ZrHfCN (#160) | PET-OMAD-S (machine-learned potential) | average volume per atom: 12.0 Å^3/atom
CrMoCN (#156) | PBE+rVV10L | calculated E_gap: 0.00 eV
SrTiO3 (#194), ε_biax = +1.2% in the (0001) plane | PBE0 | calculated E_gap: 4.03 eV [expt.: unstrained SrTiO3 (cubic perovskite, Pm-3m): band gap = 3.1 eV]
MgCl2 (#51) | PBE+D3(BJ) | compression modulus: 21 GPa
NbSSe (#156) | PBE+D3(BJ) | formation energy: -1.03 eV atom⁻¹
PtSi (#59), keeping the NiSi lattice | MS2 | DOS within ~0.2 eV of E_F: 0.095 states/eV per atom
Ga3Al2N2As3 (#160), -2.25% uniaxial strain parallel to [0001] | GGA-PBE | avg. transverse strain ε_T: 0.608 %
CoSi2 (Cmce), on the lattice of CoGe2 | AM05 | DOS within ~0.4 eV of E_F: 0.378 states/eV per atom
MgO, -1.5% uniaxial strain parallel to [110] | PW91 | average volume per atom: 9.7 Å^3/atom [expt.: unstrained MgO (Fm-3m): volume = 9.35 Å³/atom (300 K, diffraction)]
Y2LuScO6 (#156), ordered, space group P3m1, 40% unlike pairs | GGA-PBE | lattice parameter a: 3.584 Å | lattice constant c: 11.59 Å | ρ: 6.357 g/cc | average nearest-neighbor distance: 2.211 Å
ScAlO3 (#161), +2% uniaxial strain parallel to [1-100] | MACE-MPA-0+D3(BJ) (machine-learned potential) | strain energy: 3.377 meV atom⁻¹ | uniaxial tensile stress (negative in compression): 5.550 GPa
CoZnO2 (#187) | vdW-DF-cx | wavenumber of the lowest-lying optical phonon at the Brillouin zone centre (negative if imaginary): 45.01 cm⁻¹